First-principles data

silicon(IV) oxide (#56) by DFT-PBE -> theoretical smallest direct gap 5.747 eV [measured: SiO2 (P42/mnm): optical gap 8.75 eV (single crystal, 290 K, optical absorption threshold)]
CaF2-type cobalt disilicide by DFT-PBE -> density of states within about 0.2 eV of the Fermi level 0.350 states/eV per atom, mean Fermi velocity 7.376 10⁵ m/s
AlIn₃N₄ (#221) by PET-OMAD-S (machine-learned potential) -> bulk modulus 190 GPa
InGaAlP₃ (#44) by DFT (LDA) -> energy of formation -0.4 eV per atom
InAl2As2P (P3m1) by HSE03 -> theoretical band gap 1.5 eV
platinic oxide (#225) by DFT-r2SCAN -> volume 10 Å³ per atom
AgFeOSe (R3m) by DFT-PBE -> volume 15 Å³ per atom
ScZnGaO₄ (#160) by MACE-MPA-0 (machine-learned potential) -> volume 12 Å³ per atom
CsNaSeO4 (P-3m1) by optB88-vdW -> mean electron mass 0.51 electron masses
tetragonal platinous sulfide, +2% biaxial strain in the (001) plane, other dimensions held by HSE06@PBE (remark: doubtful: the step to a band edge, which was taken from another method's bands, may not hold here) -> theoretical band gap 1.6 eV [measured: unstrained PtS (P42/mmc): optical gap 0.8 eV (298 K)]
trigonal tellurium, +2% biaxial strain in the (0001) plane by DFT-r2SCAN -> volume 37 Å³ per atom [measured: unstrained Te (P3121): volume 34.00 Å³/atom (diffraction)]
Sb₄S₂TeSeI₄ (#6) by PBE+D4 -> theoretical band gap 1.1 eV